| Crystal | Symmetry | Method | Result | experimental value |
|---|---|---|---|---|
| InGaB2N4 | Pm | GGA-PBE | ρ 5.779 g/cm³; mean nearest-neighbor separation 1.679 angstrom; unit-cell parameter a 4.743 angstrom; b-axis length 2.943 angstrom; lattice parameter c 5.396 angstrom; cell angle beta (conventional cell) 90.05 deg | - |
| strontium calcium germanide SrCaGe | Pnma | GGA-PBEsol | ρ 3.719 g/cm³; mean nearest-neighbor separation 3.100 angstrom; unit-cell parameter a 8.030 angstrom; b-axis length 4.919 angstrom; lattice parameter c 9.059 angstrom; average nearest-neighbor distance around Ge (CN = 9) 3.273 angstrom | a = 8.124, b = 4.949, c = 9.184 Å (diffraction, on the paper's own axes) |